Simulation summary

Crystal; Symmetry; System; Functional; Result; experimental value
β-aluminium titanate; Cmcm; +2% axial strain in the [001] direction; MACE-MPA-0 (machine-learned potential); mean atomic volume 10.6 Å³ per atom; -
Al5GaAs5Se; P1; -; DFT (r2SCAN); mean atomic volume 18.5 Å³ per atom; -
V2MoO8; Cmm2; -0.75% uniaxial strain along [100]; DFT-PBEsol; mean atomic volume 12.9 Å³ per atom; unstrained V2MoO8 (Cmm2): volume 13.18 Å³/atom (diffraction)
Ga3Se2S; P3m1; -1.5% isotropic strain within the (0001) plane; r2SCAN+D3(BJ); CBM effective mass 0.54 m₀; -
AgCuAl; Imma; -; DFT (LDA); ΔHf -0.16 eV per atom; -
pseudowollastonite-type strontium metasilicate; -; +2.4% axial strain in the [010] direction; PET-OMat-S (machine-learned potential); "elastic strain energy 2.066 meV per atom; uniaxial stress (tension positive) 1.776 GPa"; -
Zr3Pd; Pm-3n; -; hybrid DFT (HSE06); mean atomic volume 20.4 Å³ per atom; -
CrNi3Al2; Cmmm; spins parallel; DFT-PBEsol; mean atomic volume 11.7 Å³ per atom; -
ScIn2AlN4; I4/mmm; -; DFT (r2SCAN); mean atomic volume 11.4 Å³ per atom; -
antifluorite magnesium germanide; Fm-3m; -1% isotropic strain within the (111) plane; hybrid DFT (HSE06); "unit-cell parameter a 6.362 Å; mass per unit volume 3.129 g cm⁻³; ⟨dNN⟩ 2.743 Å; minimum first-shell distance around Ge 2.743 Å; longest Ge–X distance (X = first-shell neighbor) 2.788 Å; (111) out-of-plane strain 1.110 %"; unstrained Mg2Ge (antifluorite, Fm-3m): a = 6.38 Å (298 K), density 3.08 g/cm³
tetragonal yttrium disilicide; -; -; hybrid DFT (HSE06); ΔHf -0.57 eV per atom; -
C10H4N2S2; P-1; at 2 GPa; HSE06+D3(BJ); mean atomic volume 11.1 Å³ per atom; C10H4N2S2 (P-1) at ambient pressure: volume 12.78 Å³/atom (173 K, diffraction)
Mn2PdFe9; P4/mmm; -; vdW-DF2; net magnetization 1.69 μ_B/atom; -
Sc4AgNi2Li; R-3m; -; DFT (r2SCAN); ΔHf -0.26 eV per atom; -
La2Pt8P; Amm2; +2.4% axial strain in the [100] direction; PET-OMAD-S (machine-learned potential); mean atomic volume 18.5 Å³ per atom; -
UAs; P63/mmc; started as wurtzite; r2SCAN+SOC; net magnetization 1.40 μ_B/atom; -